| compound | space group | system | functional | remark | result | experimental value |
|---|---|---|---|---|---|---|
| Ti2SeS | Imm2 | - | GGA-PBEsol | - | ΔEf -1.41 eV per atom | - |
| Sb4S3Te3 | - | sheet, +2% biaxial strain in its plane | GGA-PBE | doubtful | electron affinity χ 5.20 eV | - |
| magnesium selenide (MgSe) | P6_3mc | shear strain of +3.6% between the [11-20] and [1-100] directions | HSE06@PBE | - | calculated minimum direct band gap 3.385 eV | unstrained MgSe (zinc blende, F-43m): band gap = 4.05 eV (300 K) |
| Mo2WNb2 | I4/mmm | -3% [100] uniaxial strain | LAK | - | average DOS within approximately ±0.2 eV of the Fermi level 0.512 states/eV per atom | - |
| chromium nitride (CrN) | I4/mmm | - | rVV10 | - | Voigt–Reuss–Hill shear modulus 146.4 GPa; Young's modulus E in the Hill approximation 365.1 GPa; largest atomic spin magnetic moment 2.064 μ_B; Poisson's ratio (Voigt–Reuss–Hill average) 0.247; polycrystalline longitudinal sound velocity 8.485 km s⁻¹; polycrystalline shear wave velocity 4.920 km s⁻¹ | CrN (B1-NaCl, Fm-3m): Young's modulus = 400 GPa; CrN (Fm-3m): Poisson's ratio = 0.22 (film); CrN (phase not stated): ordered moment = 2.36 μB (for Cr, 4.2 K, low-temperature distorted phase, neutron diffraction) |
| Al3InO6 | Cm | - | GGA-PBEsol | - | unit-cell edge length a 11.05 Å; b lattice parameter 2.970 Å; unit cell dimension c 6.338 Å; ρ_calc 4.836 g/cm3; ⟨dNN⟩ 1.870 Å; conventional unit cell angle β 105.6 ° | - |
| LuScTaNbO8 | P2 | - | GGA-PBE | - | electron band mass 2.70 m0 | - |
| Ti | Im-3m | - | r²SCAN | - | average DOS within approximately ±0.2 eV of the Fermi level 1.223 states/eV per atom; ⟨vF⟩ 3.460 10⁵ m/s; spin polarization near EF 11.35 %; Voigt–Reuss–Hill shear modulus 12.24 GPa; Young's modulus E in the Hill approximation 35.31 GPa; elastic constant C11 139.7 GPa | shear modulus = 15.3 GPa (β (bcc), 1273 K, average computed from measured single-crystal constants); Ti (hcp, P63/mmc): Young's modulus = 110 GPa |
| Al4TeSe2S | P3m1 | - | r2SCAN+rVV10 | - | elastic constant C33 31.74 GPa; elastic constant C44 8.24 GPa; Poisson's ratio (Voigt–Reuss–Hill average) 0.248 | - |
| Co2NCl | P3m1 | on the lattice of Co2NBr | GGA-PBEsol | doubtful | ⟨dNN⟩ 1.955 Å; average Cl-site bond length (4 nearest neighbors) 2.411 Å | - |
| AlGaN2 | P3m1 | -2.25% [11-20] uniaxial strain | PET-MAD-S 1.6 (machine-learned potential) | - | V/N 10.8 A^3/atom | - |
| Al5CuCrW | P4/mmm | - | GGA-PBE | - | V/N 14.3 A^3/atom | - |
| Co2Mn3O5 | R-3m | - | GGA-PBE | - | unit-cell edge length a 3.114 Å; unit cell dimension c 36.27 Å; ρ_calc 5.931 g/cm3; ⟨dNN⟩ 2.154 Å | - |
| MoWS4 | - | ultrathin sheet, in-plane uniaxial ε = +1.5%, ⊥ shortest lattice translation | PET-OMat-S (machine-learned potential) | - | lowest ω_opt(Γ) (< 0 if imaginary) 141.1 cm⁻¹ | - |
| CuKH3 | I4/mcm | -2.4% [110] uniaxial strain | r²SCAN | - | V/N 12.0 A^3/atom | - |
| RbK5S6 | Amm2 | - | GGA-PBE | without LO-TO splitting | top zone-centre optical mode 460 cm⁻¹ | - |
| zinc selenide (ZnSe) | - | +2% isotropic strain within the (111) plane | GGA-PBE | doubtful | static k value 11.4 | unstrained ZnSe (cubic, F-43m): static permittivity = 9.1 (300 K) |
| AlSc2YN4 | I4/mmm | - | GGA-PBEsol | doubtful: the gap is so narrow that the bands may be inverted | orientationally averaged effective hole mass (harmonic average) 0.375 m0 | - |
| dizirconium silicide (Zr2Si) | R-3m | - | rev-vdW-DF2 | - | incompressibility 99 GPa | - |
| Au3Pt4 | R3m | +1% [0001] uniaxial strain | PET-OMat-S (machine-learned potential) | - | strain energy 0.635 meV per atom; uniaxial stress σ (positive in tension) 1.260 GPa | - |
| Rh2MnGe | Fm-3m | using the MnCo2Ge cell parameters | GGA-PBE | - | average DOS within approximately ±0.2 eV of the Fermi level 0.511 states/eV per atom; ⟨vF⟩ 3.698 10⁵ m/s; spin polarization near EF -15.37 %; largest atomic spin magnetic moment 3.471 μ_B; intraband plasma frequency ωp (isotropic average) 4.771 eV; product of resistivity and electron mean free path, averaged over directions 11.66 10⁻¹⁶ Ω m² | - |
| GeSi2O6 | C222 | -0.75% uniaxial strain along [001] | GGA-PBEsol | - | longest Si bond length in the first coordination shell 1.620 Å; average strain perpendicular to the loading direction 0.325 % | - |
| Al2BP3 | C2221 | C2221 order | GGA-PBEsol | - | V/N 17.0 A^3/atom | - |
| W2MoSi6 | C222 | -1.5% uniaxial strain along [001] | GGA-PBE | doubtful: it includes the strain energy of another functional's geometry | strain energy 5.831 meV per atom | - |
| CuSnO2 | P4mm | - | rev-vdW-DF2 | - | average DOS within approximately ±0.2 eV of the Fermi level 0.402 states/eV per atom; ⟨vF⟩ 3.423 10⁵ m/s | - |
| CoIrSi4 | R-3m | - | PET-OMat-S (machine-learned potential) | - | Voigt–Reuss–Hill shear modulus 51.93 GPa; Young's modulus E in the Hill approximation 140.8 GPa; elastic constant C11 225.2 GPa; elastic constant C12 109.3 GPa; elastic constant C13 139.6 GPa; elastic constant C33 240.2 GPa | - |
| Zr2LaNaO6 | Imm2 | -1% [010] uniaxial strain | HSE06@PBE | - | calculated minimum direct band gap 5.807 eV | - |
| Ga4PAs2Sb | Pmm2 | - | GFN1-xTB (tight binding) | without LO-TO splitting | top zone-centre optical mode 301 cm⁻¹ | - |
| Sn4SSe3 | P-1 | - | LDA | doubtful: it includes the strain energy of another functional's geometry | ΔE vs. Pm order -0.920 meV per atom | - |
| BaSrHf2O6 | P4/mmm | +1.5% shear strain between [110] and [001] | SevenNet-l3i5 (machine-learned potential) | - | strain energy 0.839 meV per atom; shear stress 1.235 GPa | - |
| InSbSeTe2 | - | ultrathin sheet, using the BiSbSeTe2 cell parameters | HSE | - | calculated VBM–CBM gap 0.46 eV | - |
| SnHfS2Se2 | - | ultrathin sheet, in-plane uniaxial ε = -3%, ⊥ shortest lattice translation | GGA-PBE | - | strain energy 6.111 meV per atom; uniaxial stress (tension positive) -1.303 N/m | - |